HSE06 gives C2 S1 Si1 Zr4 (space group P6̄m2) a volume of 15.6 Å3/atom.
r²SCAN predicts that Al1 In1 La1 Y1 (space group F4̄3m) has a calculated density of 5.643 g/cm3, a mean nearest-neighbour distance of 3.281 Å, a cell length a of 7.577 Å and an average of the 8 shortest interatomic distances from the In site of 3.281 Å.
MACE-MPA-0 (machine-learned potential) gives Ba3 Co1 O6 (space group C2/m) (keeping the Ba₃IrO₆ lattice) a lowest ω_opt(Γ) (< 0 if imaginary) of 72.89 1/cm.
PBEsol predicts that Co1 Hf4 Ru1 (space group I422) has an electronic density of states near the Fermi level (within about 0.2 eV) of 0.918 states/eV per atom, a G_VRH of 37.56 GPa, a Hill Young's modulus EH of 103.9 GPa, an elastic constant C11 of 202.5 GPa, an elastic constant C12 of 174.3 GPa and an elastic constant C13 of 86.88 GPa.
LDA predicts that Rb2MoOBr5 (space group I4mm) (remark: doubtful: it includes the strain energy of another functional's geometry) has an E_f of -1.58 eV/atom.
r²SCAN+D3(BJ)-ATM gives Ba1 Nb1 O6 Sc1 Sr1 (space group Cm) ((001) in-plane biaxial strain of +1%) a volume of 13.7 Å3/atom.
PBEsol gives Au3 S3 Se1 V1 (space group R3m) a theoretical E_gap of 0.55 eV.
HSE06 gives TiTa4 (space group R-3m) an electronic density of states near the Fermi level (within about 0.2 eV) of 1.066 states/eV per atom.
AM05 predicts that Ir1 Ta2 W1 (space group Fm3̄m) has a volume of 16.0 Å3/atom.
PBEsol predicts that MgIr2In (space group Fm-3m) has an electronic density of states near the Fermi level (within about 0.2 eV) of 0.296 states/eV per atom, an average Fermi velocity of 8.721 10⁵ m/s, a G_VRH of 89.10 GPa, a Hill Young's modulus EH of 230.5 GPa, an elastic constant C11 of 264.0 GPa and an elastic constant C12 of 146.7 GPa.
PET-MAD-S 1.6 (machine-learned potential) gives Au1 Ba1 Ga1 Ge2 (space group I4̄m2) a bulk modulus of 60 GPa.
GFN1-xTB (tight binding) predicts that Ge1 Si1 Sn1 (space group P3̄m1) ((0001) in-plane biaxial strain of +4.5%) has a strain energy per atom of 32.79 meV/atom and a mean biaxial stress (tension positive) of 4.469 GPa.
LAK predicts that Nb1 Pt1 Ru2 (space group P4/mmm) has a volume of 15.3 Å3/atom.
PBEsol gives Ca1 S4 Sr3 (space group Cmmm) an E_f of -2.20 eV/atom.
WC gives Au1 Ga3 Sc3 Si2 (space group P6̄2m) an electronic density of states near the Fermi level (within about 0.2 eV) of 0.546 states/eV per atom.
PBEsol gives Mo2 Si4 Ta1 Ti1 (space group Pmm2) (+3% axial strain along [010] at fixed cross-section) an electronic density of states near the Fermi level (within about 0.2 eV) of 0.456 states/eV per atom, a strain energy per atom of 14.66 meV/atom and a tension-positive uniaxial stress of 10.45 GPa.
r²SCAN predicts that Cl6 Cs1 Na2 Rh1 (space group R3̄) (keeping the CsAg₂RhCl₆ lattice) has a static k value of 4.7.
optB88-vdW predicts that Ge1 Mo2 Si1 (space group P2/m) has an electronic density of states near the Fermi level (within about 0.2 eV) of 0.839 states/eV per atom and an average Fermi velocity of 5.205 10⁵ m/s.
PET-MAD-S 1.6 (machine-learned potential) predicts that Lu1 N2 Sc1 (space group R3m) has a G_VRH of 158.1 GPa, a Hill Young's modulus EH of 366.9 GPa, an elastic constant C11 of 386.6 GPa, an elastic constant C12 of 75.45 GPa, an elastic constant C13 of 75.11 GPa and an elastic constant C33 of 397.7 GPa.
r²SCAN gives η-AuSn₄ (space group Ccce) (+1.5% uniaxial strain parallel to [100]) a lowest ω_opt(Γ) (< 0 if imaginary) of 30.26 1/cm.
BLYP predicts that Cu1 Hf1 Zr4 (space group P4/mmm) has an electronic density of states near the Fermi level (within about 0.4 eV) of 1.169 states/eV per atom.
HSE06 gives YScSi (space group P4/nmm) a volume of 22.8 Å3/atom.
PET-OMat-S (machine-learned potential) gives Cd3 Hg2 Se5 (space group R3m) (remark: without LO-TO splitting) a highest Γ-point phonon frequency of 178 1/cm.
PBEsol gives half-Heusler LuNiSb (space group F4̄3m) a volume of 19.6 Å3/atom. Experiment gives it a volume of 20.04 Å³/atom (diffraction).